DFT results

compound; space group; method; result; expt.
InPd; P63/mmc; r2SCAN-L; formation enthalpy -0.46 eV/atom; InPd (Pm-3m): formation enthalpy -122.8 kJ/mol (powder, 320 K, liquid-tin solution calorimetry)
B19 MoRh; -; DFT-r2SCAN; min. optical phonon freq. at Γ (imag. as negative) 49.82 1/cm; -